With SevenNet-0 (machine-learned potential), we obtain for wolframite-type MgWO<sub>4</sub> a cell volume per atom of 11.5 Å3/atom. Experimentally, it has a volume of 10.98 Å³/atom (diffraction). Calculations on Ba<sub>2</sub>IrO<sub>4</sub> (I4/mmm) ((001) plane strained biaxially by -1%) with LDA yield a cell volume per atom of 14.4 Å3/atom. With LDA, we obtain for HfSn<sub>4</sub>Se<sub>10</sub> (P-3m1) ((0001) plane strained biaxially by +0.5%) a calculated band gap E<sub>g</sub> of 0.44 eV. With LAK, we obtain for SrAl<sub>2</sub>P<sub>2</sub> (P6<sub>3</sub>/mmc) a hole effective mass m<sub>h</sub>* harmonically averaged over directions of 0.245 mₑ and a median energy of optical excitations of 4.657 eV. Calculations on LiTaI<sub>6</sub> (C2/m) with HSE06+D3 yield a mean Li-site bond distance (CN = 6) of 3.027 Å. Calculations on KBaSb (F-43m) with HSE06 yield a Voigt-Reuss-Hill Poisson ratio ν<sub>VRH</sub> of 0.282, a v<sub>L</sub> (polycrystal) of 3.109 km s⁻¹, a polycrystalline transverse sound velocity of 1.714 km s⁻¹ and a Debye temperature Θ<sub>D</sub> from the average sound velocity of 158.0 K. With HSE06, we obtain for Y<sub>5</sub>NiSe<sub>4</sub> (I4/m) a DOS within ~0.2 eV of E<sub>F</sub> of 0.538 states/eV per atom. With MS-B86bl, we obtain for MnPtGa<sub>2</sub> (P4/mmm) (remark: not the ground state) a DOS within ~0.2 eV of E<sub>F</sub> of 0.410 states/eV per atom, a ⟨v<sub>F</sub>⟩ of 4.339 10⁵ m/s, a spin polarization near the Fermi level of -27.53 % and a maximum local spin moment of 2.603 Bohr magnetons. Calculations on BaScAgSe3 (P21/m) with r²SCAN yield a cell volume per atom of 26.1 Å3/atom. Calculations on post-perovskite CaPtO<sub>3</sub> (strained +0.75% in shear between [100] and [010]) with r²SCAN (remark: doubtful) yield a hole effective mass m<sub>h</sub>* harmonically averaged over directions of 1.998 mₑ. With PBEsol, we obtain for Cu<sub>2</sub>ZnSiSSe<sub>3</sub> (Cc) a cell volume per atom of 20.0 Å3/atom. With DD-r²SCANH, we obtain for Zr<sub>2</sub>SOH<sub>2</sub>Br<sub>2</sub> (Pm) (strained +3.6% in shear between [100] and [010]) a strong optical absorption onset E<sub>onset</sub> at 10 μm⁻¹ of 3.973 eV, a reflectance (589 nm) of 18.05 %, a 589 nm refractive index of 2.477, an extinction coefficient κ (λ = 589 nm) of 0.000, a 193 nm refractive index of 2.696 and an extinction coefficient κ (λ = 193 nm) of 1.550. With r²SCAN, we obtain for MgHf2Ni9 (P4/mmm) (+2.4% biaxial strain in the (001) plane) a magnetic moment per atom of 0.10 μB/atom. With r²SCAN+D3(BJ), we obtain for C<sub>20</sub>H<sub>18</sub>F<sub>2</sub>N<sub>2</sub>O<sub>4</sub> (P-1) (P = 1 GPa) (remark: doubtful: the cell isn't fully relaxed) a lowest ω<sub>opt</sub>(Γ) (< 0 if imaginary) of 52.41 1/cm. Calculations on MnAu<sub>5</sub> (Amm2) with HSE06 (remark: not the ground state; doubtful: it includes the strain energy of another functional's geometry) yield an E<sub>f</sub> of -0.11 eV/atom. With HISS+SOC, we obtain for LaNiAs<sub>2</sub> (P4/nmm) (+2% biaxial strain in (001), no Poisson relaxation) a calculated band gap E<sub>g</sub> of 0.00 eV.